According to DFT (LDA), a (110) slab of ScIrCoGa in #216 (t_film = 10.7 Å) (remark: doubtful) has a spin polarisation of the electronic states near the Fermi level of -3.84 %.

According to DFT (r2SCAN), the (001) surface of EuSnF7 in P21 (8.1 Å film) has a net magnetic moment μ of 0.67 μB per atom.

According to DFT (r2SCAN), a (100) slab of BaZnAlSi₂ in #119 (t_film = 6.7 Å) has a WF of 3.40 eV.

According to HSEsol, chalcopyrite AgAlS₂ has a theoretical largest gap near E_F of 3.095 eV and a theoretical energy gap between occupied and unoccupied states of 3.095 eV. Experimentally, it has a band gap of 3.19 eV (single crystal, 300 K, thermoreflectance).

At the optB88-vdW level, a neutral Hf interstitial in Hf3Si2 in P4/mbm (30-atom cell, Hf-rich) (remark: doubtful: it includes the strain energy of another functional's geometry) shows a defect formation energy of 5.68 eV.

At the DFT (r2SCAN) level, Zr₂TiCo₃Cu₆ in #69 shows a transverse acoustic velocity v_T in polycrystalline form of 2.514 km s⁻¹ and an elastic-constant Debye temperature T_D of 358.8 K.

According to r²SCAN+rVV10, a freestanding sheet of ZrTiS₂Se₂ in #10 (2L) (remark: doubtful: the gap is so narrow that the bands may be crossed or inverted) has a theoretical E_gap of 0.08 eV.

According to BEEF-vdW, a neutral Cs vacancy in CsGdS2 in P63/mmc (32-atom cell) has a total spin magnetic moment of the cell of 55 μB and a highest spin magnetic moment among all atomic sites of 6.745 μB.

According to hybrid DFT (HSE06), CaRhPtGa₂ in #129 (remark: doubtful: it includes the strain energy of another functional's geometry) has a formation energy from the elements of -0.95 eV/atom.

At the HISS+SOC level, a (010) slab of HgGeSe in #11 (t_film = 4.0 Å) shows a theoretical E_gap of 1.59 eV.

At the DFT (PBEsol) level, a silver dopant on an indium site (Ag_In) in WZ InAs (1 out of 18) (remark: doubtful) shows a substitution energy of 1.75 eV.

At the DD-r²SCANH level, a titanium dopant on an indium site (Ti_In) in InGaAl₂P₄ in #38 (1 out of 4) shows a theoretical energy gap between occupied and unoccupied states of 1.367 eV, a total spin magnetic moment of the cell of 1 μB and a highest spin magnetic moment among all atomic sites of 0.827 μB.

At the DFT (LDA) level, a bismuth dopant on a silicon site (Bi_Si) (site 6 of 7) in Si₇C₃Ge₄ in #1 (1 out of 14) (remark: doubtful: it includes the strain energy of another functional's geometry) shows a substitution energy of 1.78 eV.

According to DFT (r2SCAN), a neutral missing niobium atom (v_Nb) (site 4 of 5) in Nb₁₄WFe in #123 (32-site supercell) has an electronic density of states near the Fermi level (within about 0.4 eV) of 1.050 states/eV per atom, a spin polarisation of the electronic states near the Fermi level of -5.72 % and a highest spin magnetic moment among all atomic sites of 2.494 μB.

At the r²SCAN+SOC level, a neutral missing gallium atom (v_Ga) in GaAl₃N₂As₂ in #6 (32-atom simulation cell, with respect to the elemental phases) (remark: doubtful: it includes the strain energy of another functional's geometry) shows a defect formation energy of 2.90 eV.

At the hybrid DFT (HSE06) level, the (100) surface of Cd3Hg2Te5 in Imm2 (6.9 Å film) shows a γ_surf of 0.21 J/m2.

At the DFT (r2SCAN) level, a gallium dopant on an indium site (Ga_In) (site 3 of 3) in Sc₃In₅ in #65 (1 out of 20) shows a length of lattice vector a of 8.857 angstrom, a b-axis lattice constant of 8.950 angstrom, a lattice parameter c of 4.501 angstrom, an average distance from the dopant site to its 12 nearest neighbors of 3.127 angstrom and a change in average atomic volume of -0.947 %.

According to DFT (r2SCAN), Br substituting for O (site 5 of 5) in BaTiO3 in C2221 (1 in 18) has a substitution energy of 4.42 eV.

According to HISS, a (100) slab of Pd₂Al in #139 (t_film = 13.2 Å) has a theoretical E_gap of 0.00 eV.

At the DFT (PBEsol) level, a (001) slab of ZrTa₅Ru₆ in #10 (t_film = 13.6 Å) shows an electronic density of states near the Fermi level (within about 0.2 eV) of 0.675 states/eV per atom.

At the AM05 level, a (101̄0) slab of ZrNi₃Zn₂ in #164 (t_film = 7.2 Å) shows a WF of 2.90 eV.

According to DFT (PBEsol), a (010) slab of Sc₆As₂S in #12 (t_film = 3.7 Å) has a theoretical E_gap of 0.00 eV.

According to DFT (r2SCAN), a platinum dopant on a silver site (Pt_Ag) (next to 10 Ag and 2 Au) in Au₂Ag₇ in #162 (1 out of 21) (remark: doubtful) has an electronic density of states near the Fermi level (within about 0.4 eV) of 0.244 states/eV per atom.

At the SCAN+rVV10 level, a tin dopant on an aluminum site (Sn_Al) in NiAl₂O₄ spinel (1 out of 16) (remark: doubtful: the cells may be in different spin or electronic states, so their differences needn't come from the stated change) shows an electronic density of states near the Fermi level (within about 0.4 eV) of 0.165 states/eV per atom and a highest spin magnetic moment among all atomic sites of 1.678 μB.

At the r²SCAN+SOC level, a gallium dopant on a mercury site (Ga_Hg) (site 3 of 3) in Hg₃Zn₅S₆Se₂ in #156 (1 out of 9) (remark: doubtful: it includes the strain energy of another functional's geometry) shows a substitution energy of -0.25 eV.

According to MGGAC, a (110) slab of CrPt₅ in #123 (t_film = 7.7 Å) has a net magnetic moment μ of 0.50 μB per atom.

According to vdW-DF-C09, Sc₄TiO₄Se₄ in #12 (remark: doubtful: the gap is so narrow that the bands may be crossed or inverted) has a theoretical E_gap of 0.08 eV.

At the HSEsol level, silver at a substitutional site (Ag_Si) in hexagonal diamond Si in #194 (1 out of 48) shows a highest spin magnetic moment among all atomic sites of 0.072 μB.

According to r²SCAN+D3(BJ)-ATM, an arsenic dopant on an oxygen site (As_O) (site 1 of 6) in Zn₂BiVO₆ in #2 (1 out of 24) has a total spin magnetic moment of the cell of 1 μB and a highest spin magnetic moment among all atomic sites of 0.335 μB.

At the DFT (r2SCAN) level, a (100) slab of BeCd₃S₄ in #121 (t_film = 11.2 Å) shows a theoretical direct band gap of 1.140 eV.

According to TM, Mo₂O₃ in #167 has an electronic density of states near the Fermi level (within about 0.4 eV) of 0.176 states/eV per atom.

At the DFT (PBEsol) level, PtNi₂Ga in #119 shows a minimum optical phonon frequency ω_min at the Γ point (imaginary modes negative) of 133.0 cm^-1.